Simulation summary

orthorhombic AlCuTa2 (Pmmm) by revTPSS (remark: doubtful: it includes the strain energy of another functional's geometry) -> formation energy from the elements -0.04 eV per atom
tetragonal Bi2MnTi5 (I4/mcm) by PBE -> cell length a 10.67 Å, unit cell dimension c 5.312 Å
trigonal S4SnZr (P3m1) by HSE06@PBE -> calculated energy band gap 1.86 eV
LaMn2Si2 (I4/mmm), +4.5% uniaxial strain along [110], other dimensions held by PBE -> total magnetic moment per atom 0.75 μB/atom [lab value: LaMn2Si2 (I4/mmm): net moment = 0.688 μB/atom (give or take 0.08, the ferromagnetic component of a canted order, at 3 K, by neutron diffraction, on a powder)]
tetragonal CP4Zr4 (I4/mmm), biaxially strained by +0.75% in the (001) plane by SevenNet-0 (machine-learned potential) -> strain energy per atom 0.423 meV per atom, average in-plane normal stress (+ tensile, − compressive) 0.096 GPa
rhombohedral KN2O8Sb (R-3) by PBE+U -> calculated energy band gap 2.23 eV
Cd2Zn3O5 (R3m) by MACE-MPA-0 (machine-learned potential) -> formation energy from the elements -1.36 eV per atom
monoclinic KLaS4Si (P2_1/m), biaxially strained by -1.2% in the (001) plane by vdW-DF-C09 -> strain energy per atom 1.590 meV per atom, average in-plane normal stress (+ tensile, − compressive) -0.894 GPa
orthorhombic CuF12Mn5 (Cmmm) by r2SCAN -> largest local spin magnetic moment μ_spin 4.620 μB
orthorhombic Hg4SSeTe2 (Pmm2) by r2SCAN (remark: doubtful) -> formation energy from the elements -0.18 eV per atom
monoclinic MoS2Se2W (Pm), +4.5% [100] uniaxial strain by GW (G0W0 from PBE) -> calculated lowest direct band-gap energy E_dir 1.957 eV [lab value: MoS2Se2W (alloy, P63/mmc): optical gap = 1.74 eV (nanostructure, UV-Vis absorbance)]
orthorhombic Ag2CuSn (Pmm2) by LDA -> calculated energy band gap 0.00 eV
Sc2GeSiO7 (Cm) by GW (G0W0 from PBE) -> calculated energy band gap 7.07 eV
orthorhombic Ba3O9SnZr2 (Pmm2), keeping the Ba3Ti2SnO9 lattice by PBE -> direction-averaged hole mass mh (harmonic mean) 1.062 m_0
monoclinic CoNiSb6 (C2/m), biaxially strained by +2% in the (001) plane by PBEsol -> cell volume per atom 24.3 Å^3/atom
Ba3SiO (Pm-3m) by PBE -> formation energy from the elements -1.17 eV per atom